Calculated properties

compound  symmetry  case  functional  remark  result  measured
trigonal CaIr2P2  P3221  -  r2SCAN meta-GGA  -  mean atomic volume 17.8 Å^3/atom  volume = 17.74 Å³/atom (diffraction)
cubic Ra2AuP  Fm-3m  -  r2SCAN+rVV10  -  mean atomic volume 32.3 Å^3/atom  -
rhombohedral Rb4Au7Sn2  R-3m  -  r2SCAN meta-GGA  -  ρ_calc 8.23 g/cm³; E_compound − E_competing phases -24 meV/atom; E_coh per atom 2.94 eV per atom; Fermi-level density of states 0.25 per eV per atom  -
(10-14) rhombohedral Hf3In2P2 surface  R-3m  -  r2SCAN meta-GGA  -  work function 3.73 eV  -
orthorhombic Gd2ZrO5  Cmcm  -  Boltzmann equation in r2SCAN  without scattering by spins  κph anisotropy ratio (max/min, 300 K, r2SCAN-BTE) 1.66; κ_lat along the lowest-conductivity axis (T = 300 K, BTE, r²SCAN) 6.52 W/(m K); average lattice thermal conductivity at 300 K (r2SCAN) 9.1 W/(m K)  -
tetragonal Bi2Se2Cl7  P4/n  -  HSE06 hybrid DFT  -  theoretical smallest direct gap 2.23 eV  -
Cu2Se  P21/c  wavelength: 980, thickness: 1500, diameter: 20, bias: 2, gap: HSE06, bands: hse06  AMSET (on HSE06's bands)  -  electron mobility in the photodiode 106.9 cm2/V·s; μh (photodiode) 121.6 cm2/V·s  -
monoclinic ZnIn2S4  P2/m  -  HSE06 hybrid DFT  -  theoretical smallest direct gap 2.77 eV; ρ_calc 4.15 g/cm³; E_compound − E_competing phases -6 meV/atom  ZnIn2S4 ((III)a layered polytype, R3m): density = 4.38 g/cm³; ZnIn2S4 (hexagonal, P63mc): band gap = 2.4 eV (powder, UV-vis diffuse reflectance)